Simulation summary

GaIn$_4$Sb$_5$ (Cm, no. 8) by PET-MAD-S 1.6 (machine-learned potential) → B$_0$ 44 GPa
Hf$_2$N$_4$TiZr$_3$ (Cm, no. 8) by PET-OMat-S (machine-learned potential) → atomic volume 13.9 Å³ per atom
Cu$_4$Pb$_2$Zr$_3$ (P-62m, no. 189) by GGA-PBEsol → atomic volume 17.9 Å³ per atom
Bi$_2$Sb$_2$Se$_3$Te$_3$ (Pm, no. 6), ultrathin sheet, 2 layers by PET-OMat-S+D3(BJ) (machine-learned potential) → cleaving energy 0.37 J m⁻²
AgK (P4/mmm, no. 123) by PW91 (remark: doubtful: it includes the strain energy of another functional's geometry) → alloy formation energy referenced to the Fm-3m phases of potassium and silver 68.81 meV/atom
Au2O3 (Fdd2), (010) surface, 6.4 Å film by GGA-PBEsol → ionization potential 6.55 eV
zinc-blende GaP (F-43m), (110) surface, 7.8 Å film by GGA-PBE → ionization potential 5.37 eV; vs observed: ionisation energy 6.01 eV ((110) face)
AgFSeSr(100) surface (P4/nmm, no. 129), 8.4 Å film by HSE06@PBE → calculated min. direct gap 1.669 eV
B$_2$NbO$_8$Ta (I-4m2, no. 119) by SCAN → effective mass of electrons 4.45 m_e
rock-salt SnTe (Fm-3m), (001) surface, 15.7 Å film by HSEsol → EA 3.81 eV; vs observed: SnTe (cubic, Fm-3m): electron affinity 4.5 eV (298 K)
CoFe(010) surface (Cmmm, no. 65), 8.1 Å film by RPBE (remark: doubtful: it includes the strain energy of another functional's geometry) → surface energy σ 2.26 J m⁻²
F$_4$GaRb(100) surface (I-4m2, no. 119), 11.1 Å film by HSE06@PBE → ionization potential 10.25 eV